Calculated properties

Crystal; Symmetry; Case; expt.; Theory; Remark; Result
LaY2O3Br3; C2/m; -; -; r2SCAN; -; "calculated density 5.11 g/cm3; energy above the lowest-energy combination of other phases 12 meV/atom; atomisation energy per atom 5.98 eV atom⁻¹"
WS2, doped with 10^19.9 cm⁻³ Nb, grown at 900 °C with anion share 0; -; -; -; VASP (PBEsol with hybrid band edges); -; "log₁₀ of the free-hole density nh in cm⁻³ 18.79; acceptor energy level 0.186 eV; base-10 logarithm of the equilibrium solubility in cm⁻³ 19.92; thermodynamic supersaturation -0.00763 eV"
10^18 cm⁻³ Na-doped CuI from growth at 250 °C and anion share 0.9; -; -; -; HSE (33% exact exchange) defect energies in mass action; -; "log₁₀ of the free-hole density nh in cm⁻³ 20.45; base-10 logarithm of the equilibrium solubility in cm⁻³ 13.28; thermodynamic supersaturation 0.490 eV"
GdPt2B2C; I4/mmm; -; -; r2SCAN; -; "calculated density 12.42 g/cm3; energy above the lowest-energy combination of other phases 37 meV/atom; atomisation energy per atom 6.59 eV atom⁻¹; D(EF) 0.35 per eV per atom"
HfRe2; P63/mmc; (0001) surface; -; PBE; -; vacuum work function 3.26 eV
BaPtP; P-6m2; -; -; r2SCAN; -; formation energy from the elements -1.19 eV atom⁻¹
BP with 40% BAs, doped with 10^18.5 cm⁻³ Be, grown at 900 °C with anion share 0.25 and 10^−3 bar of hydrogen, annealed at 575 °C; -; -; -; VASP (PBEsol with hybrid band edges); in holes, at the solubility limit; log₁₀ of the upper limit on doping in cm⁻³ 18.63
spinel magnesium orthosilicate; -; neutral vacant Si site; -; r2SCAN; -; total magnetic moment change ΔM upon vacancy formation 0.00 μ_B
(111)-oriented silicon with 66.7% H and 33.3% Br surface coverage at −1% strain; -; -; -; PBEsol; counted from the hydrogen-terminated face; surface stress change Δτ 0.0712 N/m
Na2CuAg3; P63/mmc; -; -; r2SCAN; -; "calculated density 6.21 g/cm3; energy above the lowest-energy combination of other phases 62 meV/atom; atomisation energy per atom 2.44 eV atom⁻¹; D(EF) 0.27 per eV per atom"
TlZnCl3; Pnma; -; -; HSE06; -; calculated lowest direct bandgap 4.11 eV
TiSi2N4; P-3m1; -; -; r2SCAN+rVV10; -; formation energy from the elements -1.39 eV atom⁻¹
LaRuGe3; I4mm; -; -; r2SCAN; -; magnetic moment per atom 0.00 Bohr magnetons per atom
NpGe3; Pm-3m; -; -; r2SCAN; -; calculated band gap 0.00 eV
HF/trifluoroacetic acid at 240 °C and 5000 Pa; -; -; -; our DFT code (PBE-D3); the pressure is the additive's, beside 1,000 Pa of HF; "E_saddle (helper, nitride) -0.63 eV; fractional contribution of the additive to the nitride etch rate 0.89; oxide TS energy (with additive) 0.02 eV; common logarithm of the nitride etching rate in nanometres per minute 0.37; log10 selectivity towards nitride 4.01"
Y5Th3Rh8; Pm-3m; -; -; r2SCAN+rVV10; -; magnetic moment per atom 0.00 Bohr magnetons per atom
HfZrO2; P-6; (0001) surface; -; r2SCAN; -; specific surface energy 2.17 J/m²
Ba2PdAu; P21/m; (001) surface; -; r2SCAN; -; vacuum work function 1.91 eV
TmGaO3; P63cm; -; -; r2SCAN; -; "calculated density 8.05 g/cm3; energy above the lowest-energy combination of other phases 14 meV/atom"
cubic GaN, doped with 10^15.7 cm⁻³ Mg, grown at 800 °C with anion share 1 and 10^−1 bar of hydrogen, annealed at 800 °C; -; -; -; VASP (PBEsol with hybrid band edges); hydrogen from H2 or its compound with the anion, whichever gives it the lower chemical potential; acceptor energy level 0.127 eV
CuNbO3; C2/m; -; band gap = 1.89 eV (powder, diffuse reflectance); HSE06; -; calculated band gap 2.21 eV
Rb3K5Nb8N16; P-1; Zr dopant on a Nb site; -; r2SCAN; -; acceptor-related photoluminescence bandwidth (room temperature) 0.36 eV
strained Os/Co3/Pt1/Cu2 heterostructure (ε = −0.8%); -; -; -; Quantum ESPRESSO (ultrasoft); -; "φ 4.67 eV; cap work of separation 4.27 J/m²"
Ca2SiO4; Fddd; -; -; r2SCAN; -; magnetic moment per atom 0.00 Bohr magnetons per atom
CaIr2B2; Fddd; (111) surface; -; PET-MAD; -; MLIP molecular adsorption energy of N2 (MLIP-relaxed structures) -0.55 eV
RhPdAs; Pnma; -; -; r2SCAN+rVV10; -; "calculated density 10.59 g/cm3; energy above the lowest-energy combination of other phases -40 meV/atom; atomisation energy per atom 4.95 eV atom⁻¹; D(EF) 0.19 per eV per atom"
Al2O3: α-Al2O3 with 1 Al, 1 F and 2 N added, and 3 O removed, in charge state +2, structure 1a944a; -; -; -; r2SCAN; -; E − E_initial -2.75 eV
hBN with C on B(0,0) B(0,1) B(1,0) B(1,1) N(0,-1) N(0,0) N(1,-1) N(1,0) at (−0.5, +2)% strain; -; -; -; ΔSCF with r2SCAN; -; E(triplet) − E(ground state) 1.51 eV
NaLuO2; R-3m; -; -; r2SCAN; -; formation energy from the elements -3.06 eV atom⁻¹
cubic ZnIn2S4; Fd-3m; -; ZnIn2S4 (hexagonal, P63mc): band gap = 2.5 eV (powder, 300 K, UV-Vis diffuse reflectance); HSE06; -; calculated lowest direct bandgap 2.56 eV
Cs3Re3S4I4; Fm-3m; interstitial H atom; -; the study of a defect (r2SCAN+rVV10, against HSE06's band edges); -; "energy of formation of the defect with the Fermi energy at the gap centre, in the growth limit that favours it 1.97 eV; E_f(H_i⁺, EF = E_VBM) 0.49 eV"
TaON; Pnma; -; -; r2SCAN; -; magnetic moment per atom 0.00 Bohr magnetons per atom